Simulation summary

DFT-PBE predicts that TiO2 in P3121 has a volume of 20.0 Å³ per atom. As measured, TiO2 (P42/mnm) has a volume of 10.39 Å³/atom (diffraction).
MACE-MPA-0 (machine-learned potential) gives V2HfSi in Fm-3m (+2% uniaxial strain along [001]) a volume of 14.9 Å³ per atom.
MACE-MPA-0 (machine-learned potential) gives Cu2Li in P6/mmm a volume of 13.0 Å³ per atom.
PET-MAD-S 1.6+D3(BJ) (machine-learned potential) predicts that P-AuBr (uniaxially strained by -2.25% along [100]) has a volume of 27.2 Å³ per atom. Measurements on unstrained AuBr (P42/ncm) find a volume of 28.02 Å³/atom (diffraction).
PBE+D3(BJ) predicts that 2H-SSeW in P63mc has a volume of 18.5 Å³ per atom.
rev-vdW-DF2 predicts that MoReTe4 in P-6m2 has a volume of 25.5 Å³ per atom.
PBE+D3(BJ) predicts that AlCl2Pd3Zr2 in I-4m2 (0.5 GPa) has a volume of 19.7 Å³ per atom.
WC gives wurtzite GaP in P63mc a volume of 20.6 Å³ per atom. As measured, GaP (F-43m) has a volume of 20.24 Å³/atom (diffraction).
EAM (force field) gives Co3Ni in P2/m a volume of 11.2 Å³ per atom.
SevenNet-0 (machine-learned potential) predicts that Hf2NbO8Ti in Pmmm (-1.2% biaxial strain parallel to (100)) has a volume of 12.0 Å³ per atom.
DFT-PBE predicts that AlGaNP in P-6m2 has a volume of 15.9 Å³ per atom.
MACE-MPA-0 (machine-learned potential) gives CuCdZnO3 in Imm2 (remark: doubtful: it relaxed to a cell whose proportions differ from the given one's by over 8%) a volume of 13.4 Å³ per atom.
MACE-MPA-0+D3(BJ) (machine-learned potential) gives BrMgNZn in R3m (0.5 GPa) a volume of 14.3 Å³ per atom.
optB88-vdW gives ordered GaSe0.75S0.25 in P3m1 a volume of 25.3 Å³ per atom.
PET-OMAD-S (machine-learned potential) predicts that InGa3B2Sb6 in P3m1 has a volume of 25.5 Å³ per atom.
DFT-PBEsol gives vacancy-ordered double perovskite Cl6Cs2Sn a volume of 30.8 Å³ per atom. Experimentally, Cl6Cs2Sn (Fm-3m) has a volume of 30.97 Å³/atom (diffraction).
GFN1-xTB (tight binding) predicts that Al2As3Ga in P3m1 has a volume of 22.4 Å³ per atom.
rigid-ion Morse (force field) predicts that GeO3Zn ilmenite (+0.5% biaxial strain parallel to (10-10)) has a volume of 9.8 Å³ per atom.
MACE-MPA-0 (machine-learned potential) predicts that Ba3O6Y2 in I4/mmm has a volume of 19.4 Å³ per atom.
DFT-PBE gives tetragonal BaFe2As2 in I4/mmm (remark: doubtful) a volume of 20.0 Å³ per atom. Measurements on BaFe2As2 (I4/mmm) find a volume of 20.43 Å³/atom (293 K, diffraction).
r2SCAN+D4 predicts that MgHgS2 in P-4m2 has a volume of 24.0 Å³ per atom.
DFT-PBE gives ordered TlCl0.5Br0.5 in P4mm a volume of 31.3 Å³ per atom.
DFT-PBE gives half-Heusler MnPtSb a volume of 20.6 Å³ per atom. Measurements on MnPtSb (F-43m) find a volume of 19.81 Å³/atom (diffraction).
DFT-PBEsol predicts that CuRu4Ta2Ti3 in P4mm (+0.8% biaxial strain parallel to (001)) has a volume of 14.7 Å³ per atom.